First-principles data

* IrCa4O6 (R-3c): HSE06 theoretical electronic band gap 1.36 eV
* Cr3Ga2O8 (C2/m): r2SCAN+U (remark: the magnetic order is undecided) net magnetization 0.62 μB per atom
* Ti2CrO5 (C2/c): r2SCAN mean atomic volume 10.4 Å^3/atom; vs experimental value: volume 10.37 Å³/atom (diffraction)
* β′-Mg7Nd (Pmmn): PBE (remark: 4f levels left out) theoretical electronic band gap 0.00 eV
* Sr2NiWO6 (I4/m): r2SCAN calculated density 6.99 g/cc; vs experimental value: Sr2NiWO6 (tetragonal double perovskite, I4/m): density 6.97 g/cm³ (powder, nanostructure, 292 K, X-ray density, nanocrystalline, 49 nm crystallites, XRD Rietveld refinement)
* Rb2Pd3S4 (Fmmm): r2SCAN+rVV10 calculated density 4.74 g/cc, formation energy with respect to competing phases -48 meV per atom, cohesive energy E_c 3.89 eV/atom
* ZrPbS3 (Pnma): r2SCAN shear elastic modulus 19 GPa, elastic modulus 48 GPa
* Pb2CaTeO6 (P21/c): r2SCAN mean atomic volume 14.2 Å^3/atom
* LiCo5O8 (F-43m): r2SCAN+U E_f -1.35 eV/atom
* Ba2InBSe5 (Pmc21): PBE E_f -1.14 eV/atom
* PdO2H2 (P-3m1): r2SCAN+rVV10 E_f -0.67 eV/atom; vs experimental value: PdO2H2 (phase not stated): formation enthalpy -89 kcal/mol, or -0.772 eV/atom (298 K, precipitated)
* Fe4Mn2BP2 (Amm2): PBE mean atomic volume 10.7 Å^3/atom
* I5Br2Cl (P1): r2SCAN+D4 calculated density 4.23 g/cc, formation energy with respect to competing phases 36 meV per atom
* Ag3CsS2 (P-3m1): r2SCAN E_f -0.53 eV/atom
* Al2Tm5Si (I4/mcm): r2SCAN calculated density 8.04 g/cc, formation energy with respect to competing phases 35 meV per atom, density of states at the Fermi energy 0.69 per eV per atom
* LiBa2Ca2N3 (P3m1): rev-vdW-DF2 mean atomic volume 21.0 Å^3/atom
* Ag6TlSe3 (P63/m): PBE theoretical electronic band gap 0.00 eV
* MnFe3B (Cmcm): r2SCAN highest magnetic moment on any atom 3.14 Bohr magnetons, magnetization 2.26 T, absolute value of the spin polarization at E_F 41 %, energy change from FM to the most stable non-FM ordering 36 meV per magnetic atom
* Hg2Co3O7 (Cm): two-component LDA defect-free positron lifetime τ_bulk 293 ps
* Si4BiAs5 (Cm): HSE06 theoretical electronic band gap 1.65 eV
* ZrTaB4 (P6/mmm): r2SCAN calculated density 9.05 g/cc, cohesive energy E_c 7.29 eV/atom, density of states at the Fermi energy 0.21 per eV per atom
* ThUN2 (R-3m): r2SCAN E_f -1.61 eV/atom
* ScP2 (C2/m): r2SCAN E_f -0.89 eV/atom
* Fe2MoO4 (Imma): r2SCAN+U mean atomic volume 11.6 Å^3/atom